First-principles data

Formula & Symmetry & System & observed & Functional & Remark & Result \\
\hline
TlCaI3 & Imma & - & - & HSEsol & - & calculated band gap 3.6 eV \\
Hf3GeO8 & P-43m & - & - & DFT-PBE & - & calculated Eg (direct) 4.34 eV \\
Cs2HgI4 (caesium tetraiodomercurate) & P21/m & - & Cs2HgI4 (P21): volume = 50.80 Å³/atom (diffraction) & DFT-PBE & - & volume 54 Å³/atom \\
MgFeF6 & P-1 & - & - & r2SCAN+U & - & density 3.36 g/cm³; E_hull (compound itself excluded from the hull) 23 meV per atom \\
MnCr2O4 (manganese(II) chromite) & Fd-3m & - & density = 4.951 g/cm³ (spinel, X-ray density) & DFT-r2SCAN & - & density 4.97 g/cm³; E_hull (compound itself excluded from the hull) -45 meV per atom; atomisation energy per atom 5.43 eV/atom \\
Li3LaCrN3 & R-3 & - & - & DFT-r2SCAN & - & density 4.62 g/cm³; E_hull (compound itself excluded from the hull) 34 meV per atom; atomisation energy per atom 4.20 eV/atom \\
Cu3TaSe2S2 & Cmm2 & - & - & DFT-r2SCAN & - & formation energy per atom -0.7 eV/atom \\
LiZr2RuS6 & R-3 & - & - & r2SCAN+rVV10 & - & largest atomic magnetic moment 0.64 Bohr magnetons; net magnetization 0.06 T; abs(P(EF)) 100 %; energy gain of the FM state over the most stable alternative spin configuration 9 meV per magnetic atom \\
CrNi3B4 & Pmc21 & - & - & DFT-r2SCAN & - & largest atomic magnetic moment 0.94 Bohr magnetons; net magnetization 0.18 T; abs(P(EF)) 33 %; energy gain of the FM state over the most stable alternative spin configuration 4.9 meV per magnetic atom \\
GaCrO3 & P21/m & - & - & r2SCAN+U & - & calculated Eg (direct) 2.51 eV \\
NaMn2AsS & P4mm & double counting: following, kelvin: 600 & - & PBEsol+DMFT at 600 K & - & proportion of states on the magnetic ions at the poorer edge of the DMFT band gap, defined as 0 if the gap is absent or set by a broad band 35 % \\
Na2TiTeO6 & P-31c & - & - & DFT-r2SCAN & - & density 4.23 g/cm³; E_hull (compound itself excluded from the hull) 18 meV per atom; atomisation energy per atom 4.73 eV/atom \\
ErPdGe & P-62m & - & - & DFT-PBE & 4f moments left out & magnetic moment 0.0 μ_B/atom \\
BiCuW2O8 & P-1 & - & - & DFT-HSE06 & - & magnetic moment 0.0 μ_B/atom \\
Ba4Ac2GeTe5 & P-3m1 & - & - & r2SCAN+rVV10 & - & calculated band gap 0.5 eV \\
LaIrPtGeSi & P4/nmm & - & - & DFT-r2SCAN & - & magnetic moment 0.0 μ_B/atom \\
UHf2ZrN4 & P-6m2 & - & - & DFT-r2SCAN & - & volume 13 Å³/atom \\
Mn2CrI6 & Pnnm & - & - & r2SCAN+U+rVV10 & - & volume 34 Å³/atom \\
Ni2B (dinickel boride) & I4/mcm & spin polarization neglected & Ni2B (I4/mcm): volume = 8.82 Å³/atom (diffraction) & DFT-r2SCAN & - & volume 9 Å³/atom \\
NaVSiO5 & C2/c & - & - & DFT-r2SCAN & - & formation energy per atom -2.6 eV/atom \\
BaInGe & P63/mmc & - & - & DFT-r2SCAN & - & magnetic moment 0.0 μ_B/atom \\
Fe4CoNi3 & P4/mmm & - & - & DFT-r2SCAN & - & density 8.44 g/cm³; E_hull (compound itself excluded from the hull) 63 meV per atom; atomisation energy per atom 4.74 eV/atom; total DOS at the Fermi energy 0.81 per eV per atom \\
RaBa3Nb2O9 & P321 & - & - & DFT-PBEsol & - & formation energy per atom -2.9 eV/atom \\
Ca2BN2Cl & R-3m & - & Ca2BN2Cl (Pnma): band gap = 3.99 eV (powder, diffuse reflectance) & DFT-HSE06 & - & calculated band gap 4.2 eV \\